chalcopyrite CuAlTe2, (110) slab, 10.8 Å thick layer
functional: DFT (r2SCAN)
computed minimum direct band gap: 1.497 eV
experiment: bulk CuAlTe2 (I-42d): band gap 2.06 eV